Ir3Co in I4/mmm (+2% uniaxial strain along [001], other dimensions held) was studied in DFT-HSE06, where its calculated bandgap energy equals 0.00 eV.
Within HSE06+D3(BJ), C6Br3F3 in C2/c, no. 15 is found to have a calculated bandgap energy of 4.06 eV.
Within DFT-r2SCAN, Zr6GaP2 in P-62m (-1.5% biaxial strain in the (0001) plane) is found to have a calculated bandgap energy of 0.00 eV.
Within HSEsol, Hg3Ga2O6 in R-3c, no. 167 is found to have a calculated bandgap energy of 3.21 eV.
Within DFT-HSE06, Li3SbSe4 in I4/mmm, no. 139 is found to have a calculated bandgap energy of 0.00 eV.
C10H10Fe in P21/c (at 2 GPa) was studied in GW (G0W0@HSE06), where its calculated bandgap energy equals 5.26 eV.
Experimentally, unstrained Nb2Al (P42/mnm) has a band gap of 0 eV (a metal, no gap). Nb2Al in I4/mmm, no. 139 (using the Nb2In cell parameters) was studied in DFT-HSE06, where its calculated bandgap energy equals 0.00 eV.
YLuCl2Br4 in C2, no. 5 (+1.5% equibiaxial strain in (001)) was studied in r²SCANh, where its calculated bandgap energy equals 5.44 eV.
Within DFT (LDA), La3Ir7Pd2 in R-3m, no. 166 is found to have a calculated bandgap energy of 0.00 eV.
SrAuZnAs2 in I-4m2, no. 119 was studied in DFT-HSE06, where its calculated bandgap energy equals 0.00 eV.
Measurements on unstrained Cu2ZnSiTe4 (tetragonal, I-42m) find a band gap of 1.47 eV. stannite Cu2ZnSiTe4 (+1.6% equibiaxial strain in (001)) was studied in OFR2, where its calculated bandgap energy equals 0.33 eV.
Nb2VCr in P4/mmm, no. 123 was studied in DFT-HSE06, where its calculated bandgap energy equals 0.00 eV.